DFT results

Task: estimate the DFT (r2SCAN) result for distrontium germanide [No. 225] (-0.5% uniaxial strain along [111]).
Answer: strain energy Es 0.143 meV/atom and uniaxial tensile stress (negative in compression) -0.188 GPa

Q: What does AM05 give for Y₃ZrTi₂N₆ [No. 12]?
A: The electronic density of states near the Fermi level (within about 0.4 eV) is 0.321 states/eV per atom.

Task: estimate the hybrid DFT (HSE06) result for Li2TiCrS4 [P2/m].
Answer: lowest q = 0 optical phonon frequency ν_opt (minus sign if imaginary) -217.9 cm⁻¹

Q: What does DFT (r2SCAN) give for magnesium carbonate [No. 150]?
A: The volume is 9.4 Å3/atom.
Experimentally, MgCO3 (R-3c) has a volume of 9.32 Å³/atom (diffraction).

Q: What does HSEsol+SOC give for Ga₃AlPBi₃ [No. 25]?
A: The electronic density of states near the Fermi level (within about 0.4 eV) is 0.052 states/eV per atom.

Q: What does PET-OMat-S (machine-learned potential) give for MgNiCuZn [No. 216] (at 5 GPa)?
A: The lowest q = 0 optical phonon frequency ν_opt (minus sign if imaginary) is 144.8 cm⁻¹.

Task: estimate the MACE-MPA-0 (machine-learned potential) result for Ta₄Nb₄MnFe [No. 65] (+2.4% uniaxial strain along [010]) (remark: without LO-TO splitting).
Answer: top zone-centre optical mode 242 cm⁻¹

Q: What does optB88-vdW give for Nb₂CuRh [No. 12]?
A: The electronic density of states near the Fermi level (within about 0.4 eV) is 0.794 states/eV per atom.

Q: What does hybrid DFT (HSE06) give for ZrInSb₂ [No. 38]?
A: The electronic density of states near the Fermi level (within about 0.2 eV) is 0.245 states/eV per atom and the ⟨vF⟩ is 8.495 10⁵ m/s.

Task: estimate the r2SCAN+D4 result for dolomite-type CdMgC₂O₆ (remark: without LO-TO splitting).
Answer: top zone-centre optical mode 1440 cm⁻¹

Q: What does DFT (PBEsol) give for HfPd₅ [No. 65] (on the lattice of TiPd5)?
A: The electronic density of states near the Fermi level (within about 0.2 eV) is 0.424 states/eV per atom.

Q: What does DFT (PBEsol) give for Mg₇In [No. 225]?
A: The bulk modulus is 39 GPa.